| formula | space group | case | functional | remark | result | observed |
|---|---|---|---|---|---|---|
| cubic dinickel orthosilicate | Fd-3m | -0.5% uniaxial strain along [111] | DFT (r2SCAN) | - | reciprocal of the direction-averaged inverse hole effective mass 1.354 m_0; highest spin moment of any atom 1.663 Bohr magnetons; strain energy per atom 0.236 meV per atom; tension-positive uniaxial stress -1.352 GPa | unstrained Ni2SiO4 (Pnma): ordered moment 2.03 μB (for Ni, 2 K, neutron powder diffraction) |
| LaSiO | R-3m | - | DFT (r2SCAN) | - | reciprocal of the direction-averaged inverse hole effective mass 1.303 m_0; 50th-percentile optical transition energy 3.466 eV | - |
| tetragonal LaNiNb2O7F | P4/mmm | - | MS-PBEl | - | reciprocal of the direction-averaged inverse hole effective mass 1.259 m_0; highest spin moment of any atom 1.754 Bohr magnetons | - |
| triclinic C28H12F4N4O2S2 | P-1 | at 3 GPa | HSE06+D3 | doubtful | reciprocal of the direction-averaged inverse hole effective mass 1.184 m_0 | - |